- intermetallic MnFeGa2 (P4/mmm, no. 123): r2SCAN volume 13.4 Å³ per atom
- intermetallic Mn7Os3 (P21, no. 4): r2SCAN volume 14.5 Å³ per atom
- ZrSe3 (P21/m): HSE06+D3 volume 22.4 Å³ per atom; vs measured: volume = 23.89 Å³/atom (diffraction)
- copper gallium tin sulfide CuGaSnS4 (P4122, no. 91): r2SCAN+rVV10 volume 19.1 Å³ per atom